DFT results

According to r2SCAN, CaPdPO6 [P312] (-3.6% biaxial strain in the (0001) plane, other dimensions held) (remark: doubtful: the average over energy may be far from the value at the Fermi level itself, and can even change the other way) has a density of electronic states g(E) within roughly 0.2 eV on either side of the Fermi level of 0.645 states/eV per atom.
At the r²SCAN+SOC level, PbGa$_{2}$ [I4/mmm] (remark: doubtful: it relaxed to a cell whose proportions differ from the given one's by over 8%) shows a density of electronic states g(E) within roughly 0.2 eV on either side of the Fermi level of 0.443 states/eV per atom and a Fermi-surface average of v$_{F}$ of 10.16 10⁵ m/s.
According to LDA, MoReS$_{3}$Se [P3m1] has a density of electronic states g(E) within roughly 0.2 eV on either side of the Fermi level of 0.615 states/eV per atom and a largest on-site spin moment of 0.000 μ_B.
According to r2SCAN, MoCrGaC [P$\bar{3}$m1] has a density of electronic states g(E) within roughly 0.2 eV on either side of the Fermi level of 0.691 states/eV per atom.
At the r²SCAN+rVV10 level, YNiAl$_{4}$Si$_{2}$ [R$\bar{3}$m] shows a density of electronic states g(E) within roughly 0.2 eV on either side of the Fermi level of 0.206 states/eV per atom.
According to LDA, Hf$_{4}$Zr$_{2}$FeAs$_{2}$ [Amm2] (-1% uniaxial strain parallel to [010]) has a density of electronic states g(E) within roughly 0.2 eV on either side of the Fermi level of 0.917 states/eV per atom.
At the PBEsol level, CaPt$_{2}$ZnSi [P4/nmm] shows a density of electronic states g(E) within roughly 0.2 eV on either side of the Fermi level of 0.462 states/eV per atom, an elastic constant C$_{11}$ of 149.8 GPa, an elastic constant C$_{12}$ of 78.75 GPa, an elastic constant C$_{13}$ of 120.0 GPa, an elastic constant C$_{33}$ of 191.1 GPa and an elastic constant C$_{44}$ of 44.52 GPa.
At the HSE06 level, MgHf$_{2}$Pt$_{4}$Zn [R$\bar{3}$m] (-1.2% uniaxial strain parallel to [0001]) shows a density of electronic states g(E) within roughly 0.2 eV on either side of the Fermi level of 0.395 states/eV per atom, a total energy per atom referenced to zero strain of 1.564 meV per atom and a uniaxial stress σ (positive in tension) of -2.447 GPa.
According to HSE12, CaCuZnGe$_{2}$ [I$\bar{4}$m2] has a density of electronic states g(E) within roughly 0.2 eV on either side of the Fermi level of 0.149 states/eV per atom, a modulus of rigidity (Hill average) of 49.13 GPa, an aggregate Young's modulus Y (VRH) of 120.7 GPa, an elastic constant C$_{11}$ of 140.0 GPa, an elastic constant C$_{12}$ of 29.14 GPa and an elastic constant C$_{13}$ of 44.77 GPa.
At the r2SCAN level, HfMoN$_{2}$ [P$\bar{6}$m2] shows a density of electronic states g(E) within roughly 0.2 eV on either side of the Fermi level of 0.354 states/eV per atom.
At the HISS level, YAuAg [I4mm] shows a density of electronic states g(E) within roughly 0.2 eV on either side of the Fermi level of 0.287 states/eV per atom and a Fermi-surface average of v$_{F}$ of 7.656 10⁵ m/s.
At the MS2 level, hexagonal TaB$_{2}$ (+1.2% uniaxial strain parallel to [11$\bar{2}$0]) shows a density of electronic states g(E) within roughly 0.2 eV on either side of the Fermi level of 0.325 states/eV per atom, a Fermi-surface average of v$_{F}$ of 8.977 10⁵ m/s, a total energy per atom referenced to zero strain of 2.232 meV per atom and a uniaxial stress σ (positive in tension) of 6.486 GPa.
According to M06-SX, Sc4TaCd5 [P4/mmm] has a density of electronic states g(E) within roughly 0.2 eV on either side of the Fermi level of 0.389 states/eV per atom.
At the BEEF-vdW level, Y$_{4}$HfN$_{5}$ [I4/m] shows a density of electronic states g(E) within roughly 0.2 eV on either side of the Fermi level of 0.144 states/eV per atom.
According to HISS, CaLuSeS [P4mm] has a density of electronic states g(E) within roughly 0.2 eV on either side of the Fermi level of 0.237 states/eV per atom.
According to WC, CoPd5 [Cmmm] has a density of electronic states g(E) within roughly 0.2 eV on either side of the Fermi level of 1.394 states/eV per atom, a near-E$_{F}$ spin polarization of -55.07 % and a largest on-site spin moment of 2.196 μ_B.
According to HSE06, Bi2Ir [C2/m, monoclinic] has a density of electronic states g(E) within roughly 0.2 eV on either side of the Fermi level of 0.388 states/eV per atom.
At the PBEsol level, CdRuNi2C [P4/mmm] (+4.5% uniaxial strain along [100]) shows a density of electronic states g(E) within roughly 0.2 eV on either side of the Fermi level of 0.467 states/eV per atom, a total energy per atom referenced to zero strain of 17.66 meV per atom and a uniaxial stress σ (positive in tension) of 10.20 GPa.
At the BEEF-vdW level, Ru$_{2}$Ge [P6$_{3}$/mmc] shows a density of electronic states g(E) within roughly 0.2 eV on either side of the Fermi level of 1.310 states/eV per atom, a near-E$_{F}$ spin polarization of -45.07 % and a largest on-site spin moment of 0.801 μ_B.
At the WC level, ZrTi$_{2}$C [Cmmm] shows a density of electronic states g(E) within roughly 0.2 eV on either side of the Fermi level of 0.914 states/eV per atom and a Fermi-surface average of v$_{F}$ of 2.653 10⁵ m/s.
At the vdW-DF2 level, shandite-type Co$_{3}$Sn$_{2}$S$_{2}$ shows a density of electronic states g(E) within roughly 0.2 eV on either side of the Fermi level of 0.450 states/eV per atom, a near-E$_{F}$ spin polarization of 54.88 % and a largest on-site spin moment of 0.333 μ_B. Measurements on it find an ordered moment of 0.3 μB (rhombohedral shandite, for Co, earlier transport measurements as cited).
According to PBEsol, TaNb$_{2}$Si$_{2}$ [P4/mbm] (-0.8% equibiaxial strain in (110)) has a density of electronic states g(E) within roughly 0.2 eV on either side of the Fermi level of 0.618 states/eV per atom, a total energy per atom referenced to zero strain of 2.743 meV per atom and a half-trace of the in-plane stress tensor (compression negative) of -3.242 GPa.
According to SCAN+rVV10, Mo$_{2}$VSi$_{2}$ [P4/mbm] (same cell size and shape as Ti$_{2}$VSi$_{2}$) has a density of electronic states g(E) within roughly 0.2 eV on either side of the Fermi level of 0.758 states/eV per atom.
According to optB88-vdW, TaMo$_{2}$N$_{3}$ [R32] has a density of electronic states g(E) within roughly 0.2 eV on either side of the Fermi level of 0.525 states/eV per atom.
At the OFR2 level, Ru$_{2}$PtNiSi$_{4}$ [Amm2] shows a density of electronic states g(E) within roughly 0.2 eV on either side of the Fermi level of 0.489 states/eV per atom.
At the PBEsol level, NiInGaTe$_{4}$ [I$\bar{4}$] shows a density of electronic states g(E) within roughly 0.2 eV on either side of the Fermi level of 0.807 states/eV per atom.
According to r2SCAN, Hf$_{4}$ZnGaN$_{2}$ [P$\bar{6}$m2] (+1% uniaxial strain parallel to [11$\bar{2}$0]) has a density of electronic states g(E) within roughly 0.2 eV on either side of the Fermi level of 0.291 states/eV per atom, a total energy per atom referenced to zero strain of 1.180 meV per atom and a uniaxial stress σ (positive in tension) of 2.522 GPa.
According to WC, LaPd4Al3 [C2/m] has a density of electronic states g(E) within roughly 0.2 eV on either side of the Fermi level of 0.507 states/eV per atom.
According to r2SCAN, BaLiSi [P63/mmc] (remark: doubtful: it relaxed to a cell whose proportions differ from the given one's by over 8%) has a density of electronic states g(E) within roughly 0.2 eV on either side of the Fermi level of 1.435 states/eV per atom, a modulus of rigidity (Hill average) of 7.43 GPa, an aggregate Young's modulus Y (VRH) of 20.48 GPa, an elastic constant C$_{11}$ of 41.56 GPa, an elastic constant C$_{12}$ of 26.49 GPa and an elastic constant C$_{13}$ of 25.77 GPa.
According to WC, V$_{4}$N [Pm$\bar{3}$m] (same cell size and shape as Mn$_{4}$N) has a density of electronic states g(E) within roughly 0.2 eV on either side of the Fermi level of 1.040 states/eV per atom.
According to SG4, Sc$_{4}$AuAg$_{2}$Cd [R$\bar{3}$m] (+3% uniaxial strain parallel to [0001]) has a density of electronic states g(E) within roughly 0.2 eV on either side of the Fermi level of 0.894 states/eV per atom.
According to WC, Fe4CoGa2 [R-3m] has a density of electronic states g(E) within roughly 0.2 eV on either side of the Fermi level of 0.788 states/eV per atom, a near-E$_{F}$ spin polarization of -16.88 % and a largest on-site spin moment of 2.138 μ_B.